Calculated properties

According to optB88-vdW, trigonal INdOs [P-3m1, #164] (remark: 4f moments left out) has a net magnetic moment μ of 0.0 μB/atom.
According to r2SCAN, cubic Co2FeMn [Fm-3m, #225] has a net magnetic moment μ of 2.3 μB/atom.
According to r2SCAN+U, monoclinic Cu2O7Sr4 [P21/c, #14] has a net magnetic moment μ of 0.0 μB/atom.
According to r2SCAN+rVV10, monoclinic ordered Mg0.5Hg0.5F2 [P21/c, #14] has a net magnetic moment μ of 0.0 μB/atom.
At the r2SCAN level, tetragonal H4Ti2Zr [I41/a, #88] shows a net magnetic moment μ of 0.0 μB/atom.
According to r2SCAN, tetragonal AlFe2Mn [I4/mmm, #139] has a net magnetic moment μ of 0.0 μB/atom. Measurements on AlFe2Mn (Fm-3m) find a saturation moment per atom of 0.3425 μB (2 K, spontaneous magnetization).
At the r2SCAN level, orthorhombic ordered Ga0.75Al0.25N [Pmn21, #31] shows a net magnetic moment μ of 0.0 μB/atom.
According to r2SCAN, κ-O3Re4Zr9 has a net magnetic moment μ of 0.0 μB/atom.
At the r2SCAN level, τ-Al3B6Co20 shows a net magnetic moment μ of 0.8 μB/atom. Experiment gives Al3B6Co20 (Fm-3m) a saturation moment per atom of 0.462 μB (tau (Cr23C6 type), per Co atom, extrapolated to 0 K and infinite field).
At the r2SCAN level, orthorhombic Fe11MoY [Imm2, #44] shows a net magnetic moment μ of 2.0 μB/atom. When Fe11MoY (alloy, I4/mmm) is measured, the saturation moment per atom is 1.508 μB (5 K, high-field magnetization extrapolated to zero field).
At the r2SCAN level, orthorhombic Ba2MnTe3 [Pnma, #62] shows a net magnetic moment μ of 0.0 μB/atom.
According to r2SCAN, orthorhombic Ni6Sn5Tb3 [Immm, #71] (remark: 4f moments left out) has a net magnetic moment μ of 0.0 μB/atom.